DFT results

formula	symmetry	case	observed	theory	remark	largest spin moment on one atom [μB]
orthorhombic NbVO<sub>4</sub>	Cmmm, No. 65	-	-	HSE06	-	1.812
tetragonal Ba<sub>2</sub>MnMoO<sub>6</sub>	I4/mmm, No. 139	Va<sub>Ba</sub><sup>0</sup> defect, 30 atoms per supercell	-	PBE	doubtful	4.127
cubic AlN	F-43m, No. 216	Va<sub>Al</sub><sup>0</sup> defect, 54 atoms per supercell	-	PBE	doubtful	0.446
orthorhombic LiMnVO<sub>4</sub>	Cmcm, No. 63	-	-	PBEsol	not the ground state	3.842
(1 0 0) triclinic CuV<sub>2</sub>O<sub>6</sub> surface	-	film thickness 6.7 Å	-	vdW-DF-C09	doubtful	0.255
orthorhombic CrSBr	Pmmn, No. 59	-	ordered moment = 3.09 μB (for Cr, at 1.8 K, by neutron diffraction, on a powder)	HSE03	-	3.046
WV2MoO10	P-4	-	-	LAK	-	1.012
monoclinic SnSi<sub>4</sub>C<sub>5</sub>	Cm, No. 8	Va<sub>C</sub><sup>0</sup> defect (site 4 of 5), 30 atoms per supercell	-	r2SCAN	-	0.205